Calculated properties

When Pt6CdAg3 (space group Pm) is calculated with PET-MAD-S 1.6 (machine-learned potential), the isotropic aggregate VS is 1.753 km s⁻¹ and the θD^el is 232.8 K.
When ordered CaSe0.5Te0.5 (space group R-3m) is calculated with HSE, the calculated energy band gap is 2.4 eV.
We ran r²SCAN on La3AuGa2 (space group P4/mmm) and found that its mean density of states in a window of roughly ±0.2 eV centred on EF is 0.840 states/eV per atom.
We ran revTPSS on BiPTe2S (space group P2/m) (remark: doubtful: it includes the strain energy of another functional's geometry) and found that its formation energy from the elements is 0.0 eV/atom.
When ZrSc7As4 (space group I-42m) is calculated with PET-OMat-S (machine-learned potential), the formation energy from the elements is -1.0 eV/atom.
We ran AM05 on TiV2Ru (space group F-43m) and found that its formation energy from the elements is -0.3 eV/atom.
We ran r²SCAN on ScNaTe2 (space group P-421m) and found that its formation energy from the elements is -1.3 eV/atom.
When InGa3As2Sb2 (space group R3m) is calculated with HISS, the cell volume per atom is 27 Å^3/atom.
We ran GGA-PBEsol on CsRbHfBr4I2 (space group Cm) and found that its maximum phonon frequency at Γ (simulation cell) is 195.6 cm^-1, its excess enthalpy over a mechanical mixture of C2/m Rb2HfBr4I2 and C2/m Cs2HfBr4I2 is 1.954 meV per atom, its Voigt–Reuss–Hill shear modulus is 3.73 GPa, its modulus of elasticity (Hill average) is 9.98 GPa, its VRH Poisson's ratio is 0.339 and its isotropic aggregate VP is 1.778 km s⁻¹.
We ran r²SCAN on Pb2BiNbO6 (space group R3) (remark: doubtful: it includes the strain energy of another functional's geometry) and found that its formation energy from the elements is -1.8 eV/atom.
When NbCo5 (space group P-62m) (on the lattice of MnCo5) is calculated with GGA-PBEsol, the frequency of the lowest Γ-point optical mode (negative values denote imaginary frequencies) is 186.6 cm^-1.
When LuWO4 (space group P2/c) (at 5 GPa) is calculated with r²SCAN, the distance from oxygen to the furthest atom in its first coordination sphere is 2.408 Å and the relative change in volume ΔV/V0 is -2.923 %.
We ran HISS on VPt3 (space group Pm-3m) (+1.5% uniaxial strain along [001]) and found that its cell volume per atom is 15 Å^3/atom. Measurements on unstrained VPt3 (Pm-3m) find a volume of 14.59 Å³/atom (diffraction).
When Hf2RuN (space group Immm) is calculated with HSE, the cell volume per atom is 16 Å^3/atom.
When Tl2MgSiS4 (space group I-42m) (on the lattice of K2MgSiS4) is calculated with GGA-PBEsol, the frequency of the lowest Γ-point optical mode (negative values denote imaginary frequencies) is 21.67 cm^-1.
We ran MS-PBEl on SrZn2AlGe (space group I4mm) and found that its calculated energy band gap is 0.0 eV.
We ran rVV10 on InAlSe3 (space group C2/m) and found that its frequency of the lowest Γ-point optical mode (negative values denote imaginary frequencies) is 35.37 cm^-1.
When ZnHfN2 (space group R-3m) is calculated with LDA, the incompressibility is 236 GPa.
We ran HSE on ordered W0.8Mo0.2N (space group P-6m2) and found that its mean density of states in a window of roughly ±0.2 eV centred on EF is 0.431 states/eV per atom.
When In5AlP3As3 (space group P3m1) is calculated with GGA-PBEsol, the formation energy from the elements is -0.2 eV/atom.
We ran PET-OMat-S (machine-learned potential) on B7AlN4P4 (space group P3m1) and found that its frequency of the lowest Γ-point optical mode (negative values denote imaginary frequencies) is 66.15 cm^-1.
When Nb2Al (space group I4/mcm) is calculated with GGA-PBEsol, the product of resistivity and electron mean free path along the c direction is 10.41 10⁻¹⁶ Ω m².
When LiCo2P2 (space group I4/mmm) is calculated with WC, the mean density of states in a window of roughly ±0.2 eV centred on EF is 0.546 states/eV per atom.
We ran HISS on L21 Co2FeAl and found that its mean density of states in a window of roughly ±0.2 eV centred on EF is 0.461 states/eV per atom, its near-EF spin polarization is -49.36 % and its largest single-site spin moment (m_max) is 3.318 μ_B. When CoFe0.5Al0.5 (Pm-3m) is measured, the ordered moment is 2.68 μB (film, 10 nm, for Fe, 300 K, XMCD sum rules).
When BaSc2Y (space group P4/mmm) is calculated with MACE-MPA-0 (machine-learned potential) (remark: without LO-TO splitting), the top zone-centre optical mode is 158 cm^-1.
When Ti2InN (space group R-3m) is calculated with HSE, the frequency of the lowest Γ-point optical mode (negative values denote imaginary frequencies) is 106.0 cm^-1.
We ran PET-OMat-S (machine-learned potential) on Mo3Pb (space group Pm-3n) (remark: without LO-TO splitting) and found that its top zone-centre optical mode is 208 cm^-1.
We ran r²SCAN on Hf2VS2Se3Te (space group Cm) and found that its calculated energy band gap is 0.0 eV.
We ran r²SCAN on B3P2Bi (space group P3m1) and found that its mass per unit volume is 5.828 g cm⁻³, its average nearest-neighbor distance ⟨dNN⟩ is 2.026 Å, its unit-cell edge length a is 3.432 Å, its unit-cell edge length c is 16.95 Å and its mean Bi-site bond distance (CN = 4) is 2.254 Å.
When AuAl4Si (space group P4/mmm) is calculated with GGA-PBEsol (remark: doubtful; without LO-TO splitting), the top zone-centre optical mode is 393 cm^-1.
We ran r²SCAN on Ta2TiW3 (space group Cmmm) and found that its mass per unit volume is 16.09 g cm⁻³, its average nearest-neighbor distance ⟨dNN⟩ is 2.762 Å, its unit-cell edge length a is 3.206 Å, its b-axis length is 4.564 Å, its unit-cell edge length c is 13.56 Å and its mean Ti-site bond distance (CN = 8) is 2.763 Å.
When Y2AsO2 (space group I4/mmm) is calculated with TM, the mean density of states in a window of roughly ±0.4 eV centred on EF is 0.197 states/eV per atom.